Computed values

Ni10Zn8PbTe2 (#139) by r²SCAN -> mean atomic volume 14.1 Å³/atom
B20 CoSi by r2SCAN+rVV10 -> net magnetic moment μ 0.00 μB/atom
LaCeLuPN5 (#69) by HSE06 -> computed Eg^dir 1.99 eV, computed band gap with SOC 1.79 eV
NaLiAl2Te4 (I-4) by an optimally tuned hybrid with spin-orbit coupling -> computed band-gap energy 3.74 eV
TcSi2 (I4/mmm) by r²SCAN -> mean atomic volume 12.9 Å³/atom
(100) Sc3Te4 surface (#217) by r²SCAN (remark: on (100), next to Sc) -> CO2 dissociation barrier starting from the gas-phase molecule at the r2SCAN level 0.07 eV, ΔE‡_diss(CO2*, r²SCAN) 1.34 eV, ETS for CO2 dissociation in r2SCAN 0.07 eV, adsorption energy ΔE_ads of CO2 dissociated into neighboring fragments, calculated with r2SCAN -0.10 eV
TlInP2 (#160) by r²SCAN -> formation energy -0.11 eV per atom
(103) Ru2AlSi surface (#123) by r²SCAN -> surface energy per unit area 2.50 J m-2
AlGeS (R-3m) by HSE06 -> mean atomic volume 23.8 Å³/atom
NaMgTaIr (P4/nmm) by r²SCAN -> area-weighted mean surface energy from the Wulff construction 0.62 J m-2, surface area fraction of the dominant form on the equilibrium crystal shape 62 %, flatness of the crystal's equilibrium form 3.45, elongation of the Wulff shape 1, sphericity of the Wulff shape 0.71, ΔEf (5 nm particle) -0.200 eV per atom
ordered ThTe0.5Se0.5 (#166) by r2SCAN+rVV10 -> formation energy -1.46 eV per atom
Na3NbO4 (#91) by r²SCAN -> net magnetic moment μ 0.00 μB/atom
Zr6AlTe (Cmcm) by r²SCAN -> area-weighted mean surface energy from the Wulff construction 1.29 J m-2, surface area fraction of the dominant form on the equilibrium crystal shape 32 %, flatness of the crystal's equilibrium form 1.42, elongation of the Wulff shape 1.01, sphericity of the Wulff shape 0.91, ΔEf (5 nm particle) -0.144 eV per atom
Na3Cu3P2 (#166) by DD-r2SCANH with spin-orbit coupling -> computed band-gap energy 0.93 eV
BaLa10Ru7Rh3Si8O (#38) by r²SCAN -> mass per unit volume 6.66 g/cm3, E_hull (compound itself excluded from the hull) 46 meV/atom, cohesive energy 5.69 eV per atom, density of states at the Fermi level 0.44 per eV per atom
Sr7Ag24BeF48 (P1) by HSE06 -> computed band-gap energy 0.60 eV
AuGaO2 (I-4m2), neutral Ga vacancy, Ga-rich by r²SCAN -> formation energy E_f 5.24 eV
Zr3BN (Cmcm) by r²SCAN -> incompressibility 175 GPa
Mn5Si3B (#36) by r²SCAN -> mean atomic volume 12.0 Å³/atom
Cs2LiPO4 (#216) by r²SCAN (remark: with most of the surface rearranged) -> flatness of the crystal's equilibrium form 1, elongation of the Wulff shape 1
KCuO (#139) by HSE06 -> mean atomic volume 20.1 Å³/atom [experiment: volume = 19.82 Å³/atom (diffraction)]
Ta3AsS6 (P6322) by r2SCAN+rVV10 -> net magnetic moment μ 0.00 μB/atom
Hf2ZrGe3Sb2Te (#129) by r2SCAN+rVV10 -> incompressibility 105 GPa
(01-11) Sc2O2Se surface (#164) by r²SCAN -> surface energy per unit area 0.64 J m-2
CuZn6AlSe8 (F-43m) by r2SCAN+rVV10 -> mean atomic volume 22.2 Å³/atom
(100) Ti2RuAl surface (#51) by PBEsol -> surface energy per unit area 2.00 J m-2
pyrite-type OsTe2 by r2SCAN+rVV10 -> mean atomic volume 22.1 Å³/atom [experiment: volume = 21.81 Å³/atom (diffraction)]
Ac4PoTe5 (#14) by r2SCAN+rVV10 -> net magnetic moment μ 0.00 μB/atom
Ti3IrO8 (#113) by r2SCAN+U -> elastic shear modulus 103 GPa, Young's modulus (Y) 271 GPa
Li2Ga2TiGeO8 (R3), (11-20) surface by r²SCAN (remark: may be polar) -> surface energy per unit area 1.40 J m-2
ThMo2 (#227) by PBEsol -> elastic shear modulus 27 GPa, Young's modulus (Y) 77 GPa
Cs2BeO2 (#139) by r²SCAN -> net magnetic moment μ 0.00 μB/atom